DFT-LDA predicts that Al$_{5}$C$_{3}$N (P6$_{3}$mc, no. 186) (compare: mixture) has a volume in the local-density approximation of 11.04 Å³ per atom and a LDA formation energy of -0.436 eV atom⁻¹. As measured, Al5C3N (P63mc) has a volume of 11.22 Å³/atom (diffraction). DFT-LDA predicts that Ag17In9 (Cm) (compare: mixture) has a volume in the local-density approximation of 17.77 Å³ per atom and a LDA formation energy of -0.073 eV atom⁻¹. DFT-LDA gives RhCaSb (Pnma, no. 62) (compare: mixture) a volume in the local-density approximation of 20.47 Å³ per atom and a LDA formation energy of -0.869 eV atom⁻¹. DFT-LDA gives TiGeSi (Cmcm, no. 63) (compare: mixture) a volume in the local-density approximation of 14.44 Å³ per atom and a LDA formation energy of -0.596 eV atom⁻¹. DFT-LDA gives rock-salt hafnium mononitride (compare: structure) a volume in the local-density approximation of 11.15 Å³ per atom and a LDA formation energy of -2.106 eV atom⁻¹. As measured, it has a volume of 11.53 Å³/atom (diffraction) and a formation enthalpy of -374 kJ/mol (298 K). DFT-LDA predicts that InGe$_{2}$Bi (I-42d, no. 122) (compare: elements) has a volume in the local-density approximation of 29.58 Å³ per atom and a LDA formation energy of 0.191 eV atom⁻¹. DFT-LDA predicts that Zr3AlC2 MAX phase (P63/mmc) (compare: mixture) has a volume in the local-density approximation of 15.33 Å³ per atom and a LDA formation energy of -0.802 eV atom⁻¹. DFT-LDA predicts that TlPdDy (P-62m, no. 189) (compare: elements) (remark: 4f levels left out) has a volume in the local-density approximation of 20.66 Å³ per atom and a LDA formation energy of -0.743 eV atom⁻¹. As measured, it has a volume of 21.39 Å³/atom (diffraction).